First-principles data

1. La$_{2}$NiSnO$_{6}$ in P4/mmm, 6 GPa: GGA-PBEsol net magnetization 0.05 μ_B/atom
2. Hg$_{3}$CdS$_{2}$Te$_{2}$ in P4/mmm, in the unit cell of Pb$_{3}$CdS$_{2}$Te$_{2}$: GGA-PBE nearest-neighbor distance averaged over all atoms 2.910 Å, average Hg-site bond length (6 nearest neighbors) 3.163 Å
3. AlTaO$_{4}$ in C2/m, (001)-plane biaxial strain: -3.6%, cell clamped out of plane: GGA-PBEsol (remark: doubtful) ΔE vs. the undeformed cell 50.15 meV atom⁻¹
4. Sc$_{3}$C$_{2}$Br in P$\bar{3}$m1: SevenNet-0 (machine-learned potential) (remark: without LO-TO splitting) top zone-centre optical mode 554 1/cm
5. GaSbSe3 in Pnma: PBE+D3(BJ) calculated density 5.354 g/cc, nearest-neighbor distance averaged over all atoms 2.470 Å, length of lattice vector a 13.33 Å, b-axis length 3.953 Å, c 10.08 Å, average Ga-site bond length (6 nearest neighbors) 2.738 Å
6. Re$_{4}$S$_{5}$Se$_{3}$ in P3m1: PBE+D3(BJ) calculated density 8.931 g/cc, nearest-neighbor distance averaged over all atoms 2.424 Å, length of lattice vector a 3.155 Å, c 24.62 Å, average Re-site bond length (6 nearest neighbors) 2.452 Å
7. LuBiIn2O6 in P-3m1: GGA-PBEsol average volume per atom 14.4 Å^3/atom
8. TiVGe$_{2}$Si$_{2}$ in F222, in the unit cell of TiTaGe$_{2}$Si$_{2}$: GGA-PBEsol nearest-neighbor distance averaged over all atoms 2.580 Å, average V-site bond length (10 nearest neighbors) 2.727 Å
9. Ti$_{2}$SiGe in P$\bar{6}$m2, under biaxial strain of -1.6% in the (0001) plane: optB88-vdW calculated bandgap energy 0.00 eV
10. BiInSe$_{2}$Te, two-dimensional crystal, under an in-plane biaxial strain of -0.5%: PBE0@PBE calculated minimum vertical band gap 2.416 eV
11. PbSi$_{3}$C$_{2}$Ge$_{2}$ in P3m1, in the unit cell of HfSi$_{3}$C$_{2}$Ge$_{2}$: GGA-PBEsol DOS near E$_{F}$ (about ±0.2 eV) 0.191 states/eV per atom
12. BN in Fmm2, +4.5% biaxial strain in the (010) plane, other dimensions held: GFN1-xTB (tight binding) (remark: without LO-TO splitting) top zone-centre optical mode 1008 1/cm [measured: unstrained BN (hexagonal, P63/mmc): highest zone-centre phonon = 1370 cm⁻¹ (Lorentz oscillator parameters from literature infrared data)]